We ran r2SCAN meta-GGA on HgK2Se2 in No. 139 and found that its volume is 38.0 Å³ per atom.
We ran MACE-MPA-0 (machine-learned potential) on P2Sc3Se in No. 71 and found that its volume is 19.2 Å³ per atom.
We ran SevenNet-0 (machine-learned potential) on InMoNb6 in No. 200 and found that its longitudinal wave speed cL in a polycrystal is 5.085 km/s, its aggregate shear-wave velocity VS is 2.373 km/s and its elastic-constant Debye temperature TD is 301.0 K.
When RuCu2Al3 in P4/mmm is calculated with DFT (PBEsol), the lowest q = 0 optical phonon frequency ν_opt (minus sign if imaginary) is 121.9 cm^-1, the ρph(300 K) in the ab plane is 6.913 μΩ·cm, the e-ph resistivity at 300 K (I ∥ c) is 9.667 μΩ·cm, the EPC constant λ is 0.198 and the electron mean free path (EMFP) at 300 K is 22.62 nm.
As measured, unstrained InLaO3 (orthorhombic perovskite, Pnma) has a static permittivity of 23.7 (single crystal). We ran DFT (PBEsol) on orthorhombic perovskite InLaO3 (-2.25% uniaxial strain along [100], other dimensions held) and found that its static dielectric constant κ is 25.2.
We ran SevenNet-l3i5 (machine-learned potential) on Ba2Nb2O7 in No. 12 (at 4 GPa) and found that its lowest q = 0 optical phonon frequency ν_opt (minus sign if imaginary) is 52.82 cm^-1.
We ran r2SCAN+rVV10 on Hf2AgNi in Amm2 and found that its electronic density of states near the Fermi level (within about 0.2 eV) is 0.994 states/eV per atom and its average Fermi velocity is 2.445 10⁵ m/s.
When Ba2PtCuSb2 in P-6m2 is calculated with HSE06 hybrid DFT, the volume is 29.7 Å³ per atom.
When As2Bi4OSe3 in No. 8 is calculated with r2SCAN meta-GGA, the average distance from the O site to the atoms in its nearest-neighbour shell is 2.080 Å.
When Au2Rb2Te4Th in No. 12 is calculated with MACE-MPA-0+D3(BJ) (machine-learned potential), the volume is 34.2 Å³ per atom.
When LiNb3O8 in Cm is calculated with SevenNet-0 (machine-learned potential), the formation energy per atom is -2.51 eV per atom.
When NbRh2Zn in Fmmm is calculated with PET-MAD-S 1.6 (machine-learned potential) (remark: doubtful: it relaxed to a cell whose proportions differ from the given one's by over 8%), the volume is 14.7 Å³ per atom.
We ran WC on Al3N4Sc in No. 38 (-1% biaxial strain in the (010) plane) and found that its calculated minimum direct band gap is 3.095 eV.
When Ru3Cu2Al5 in P4/mmm is calculated with DFT (PBEsol), the lowest q = 0 optical phonon frequency ν_opt (minus sign if imaginary) is 82.01 cm^-1, the ρph(300 K) in the ab plane is 10.07 μΩ·cm, the e-ph resistivity at 300 K (I ∥ c) is 22.21 μΩ·cm, the EPC constant λ is 0.317 and the electron mean free path (EMFP) at 300 K is 9.340 nm.
When MgMn2Au2Sn in Imm2 is calculated with r2SCAN meta-GGA (remark: not the ground state), the density ρ is 9.396 g/cc, the mean nearest-neighbour distance is 2.779 Å, the lattice parameter a is 5.451 Å, the b is 5.686 Å, the cell parameter along the c axis is 7.377 Å and the mean interatomic distance between manganese and its 6 nearest neighbouring atoms is 2.746 Å.
We ran rev-vdW-DF2 on TiAl3-type InPd3 and found that its volume is 16.3 Å³ per atom.
When Ba4C2CuLiO10 in No. 121 (+1.5% uniaxial strain along [100], other dimensions held) is calculated with DFT (PBEsol), the calculated minimum direct band gap is 1.567 eV.
When GaAlPSb in I212121 is calculated with DFT (PBEsol), the volume is 24.3 Å³ per atom.
When In4GaP4Sb in Imm2 (at 6 GPa) is calculated with N12-SX, the calculated minimum direct band gap is 1.369 eV.
We ran PET-OMat-S (machine-learned potential) on CsI5MgRb2 in No. 71 and found that its lowest q = 0 optical phonon frequency ν_opt (minus sign if imaginary) is 20.65 cm^-1.
We ran HSE12 on AlO3Pb in No. 162 (+1% uniaxial strain along [11-20], other dimensions held) and found that its calculated band gap Eg is 1.73 eV.
When Ge2MnSe4 in No. 166 (at 1 GPa) is calculated with rVV10, the magnetic moment per atom is 0.40 Bohr magnetons per atom.
We ran DFT (PBEsol) on MoPd in No. 51 and found that its volume is 14.7 Å³ per atom.
When AlAs2In5P4 in No. 156 is calculated with DD-RSH-CAM, the calculated minimum direct band gap is 1.255 eV.
When Tl2HSI in P4mm is calculated with r2SCAN meta-GGA (remark: without LO-TO splitting), the highest-frequency Γ mode without LO–TO splitting is 2653 cm^-1.
When CuGeMgPd in No. 216 is calculated with GAM, the C44 is 77.34 GPa and the Poisson's ratio (Voigt–Reuss–Hill average) is 0.293.
We ran r2SCAN-L on NiCoO2 in R-3m (+3.6% biaxial strain in the (0001) plane) and found that its electronic density of states near the Fermi level (within about 0.2 eV) is 0.288 states/eV per atom, its average Fermi velocity is 3.042 10⁵ m/s, its strain energy per atom is 22.29 meV atom⁻¹ and its mean biaxial stress (tension positive) is 10.35 GPa.
We ran r2SCAN+D3(BJ) on Mo3SSe7W in No. 156 (at 1.5 GPa) (remark: without LO-TO splitting) and found that its highest-frequency Γ mode without LO–TO splitting is 442 cm^-1.
We ran DFT (PBEsol) on HgPb6STe6 in No. 160 (remark: without LO-TO splitting) and found that its highest-frequency Γ mode without LO–TO splitting is 183 cm^-1.
When Bi4Br2ClIS4 in No. 42 is calculated with r2SCAN+D3(BJ), the effective mass of electrons is 0.20 m₀.
When Cu2CdSnSe3S in Cm is calculated with DFT-LDA, the volume is 23.1 Å³ per atom.
We ran PBEsol+SOC on PtTa in No. 129 (+3% biaxial strain in the (100) plane) and found that its electronic density of states near the Fermi level (within about 0.2 eV) is 0.491 states/eV per atom and its average Fermi velocity is 5.341 10⁵ m/s.